Calculated properties

At the DFT (PBEsol) level, tetragonal FeCo$_2$Ir$_2$ZnGa$_2$ (space group #99) (superlattice with a 1 + 1 repeat) shows a total magnetic moment per atom of 0.59 μB/atom.

At the DFT (PBEsol) level, orthorhombic CoNiFe$_2$ (space group #44) shows a total magnetic moment per atom of 1.65 μB/atom.

At the OFR2 level, K2FeRuO6 (space group Fm-3m) (1 + 1 superlattice) shows a total magnetic moment per atom of 0.36 μB/atom.

According to MS0, tetragonal MnCu$_2$Ag$_2$ZnAl$_2$ (space group #99) (superlattice with a 1 + 1 repeat) has a total magnetic moment per atom of 0.49 μB/atom.

According to DFT (PBEsol), monoclinic ordered Mo$_{0.5}$W$_{0.5}$Fe$_3$ (space group #12) (superlattice with a 2 + 2 repeat) has a total magnetic moment per atom of 1.29 μB/atom.

According to MS2, cubic TaCo$_4$Cu (space group #216) has a total magnetic moment per atom of 0.48 μB/atom.

According to DFT (PBEsol), MoFe3 (space group Cmcm) has a total magnetic moment per atom of 1.31 μB/atom.

According to r2SCAN meta-GGA, tetragonal HfFeIr$_2$Co$_2$Al$_2$ (space group #115) has a total magnetic moment per atom of 0.75 μB/atom.

According to r2SCAN meta-GGA, CoFeAl4 (space group P4/mmm) has a total magnetic moment per atom of 0.17 μB/atom.

At the HSE06 hybrid DFT level, hexagonal MnCoGe (space group #194) shows a total magnetic moment per atom of 1.49 μB/atom. When MnCoGe (P63/mmc) is measured, the saturation moment per atom is 0.92 μB (Ni2In type, approximate).

At the DFT (PBEsol) level, trigonal FePdNi$_4$ (space group #164) (superlattice with a 2 + 2 repeat) (remark: doubtful) shows a total magnetic moment per atom of 0.90 μB/atom.

According to r2SCAN meta-GGA, Heusler Co2MnSi (space group Fm-3m) has a total magnetic moment per atom of 1.25 μB/atom. Experiment gives it a saturation moment per atom of 1.242 μB (L2_1 Heusler, 5 K, SQUID magnetometry).

According to r2SCAN meta-GGA, tetragonal MnFeB (space group #125) (superlattice with a 2 + 2 repeat) has a total magnetic moment per atom of 1.09 μB/atom.

According to DFT (PBEsol), monoclinic MnRuAs$_2$P$_2$ (space group #10) (superlattice with a 1 + 1 repeat) has a total magnetic moment per atom of 0.17 μB/atom.

According to DFT (PBEsol), tetragonal Y$_2$Co$_3$RuSi$_4$ (space group #115) has a total magnetic moment per atom of 0.02 μB/atom.

According to WC, tetragonal EuHCl (space group #129) has a total magnetic moment per atom of 2.33 μB/atom.

According to r2SCAN meta-GGA, L12 TiCo3 (space group Pm-3m) (remark: doubtful) has a total magnetic moment per atom of 0.69 μB/atom.

At the MS-B86bl level, V6GaNi (space group Pm-3) (1 + 1 superlattice) shows a total magnetic moment per atom of 0.32 μB/atom.

According to vdW-DF2, tetragonal Co$_2$InS$_2$ (space group #139) has a total magnetic moment per atom of 0.31 μB/atom.

At the DFT (PBEsol) level, CoF2 (space group P42/mnm) shows a total magnetic moment per atom of 1.00 μB/atom.

At the r2SCAN meta-GGA level, FeCoZnSi (space group Pmma) (2 + 2 superlattice) shows a total magnetic moment per atom of 0.58 μB/atom.

At the r2SCAN meta-GGA level, tetragonal MnCu$_4$ZnIn$_2$ (space group #123) shows a total magnetic moment per atom of 0.49 μB/atom.

According to HLE17, tetragonal TiCu$_2$Al (space group #123) has a total magnetic moment per atom of 0.36 μB/atom.

According to r2SCAN meta-GGA, monoclinic Fe$_3$Co$_3$Pt$_2$ (space group #11) (superlattice with a 2 + 2 repeat) has a total magnetic moment per atom of 1.85 μB/atom.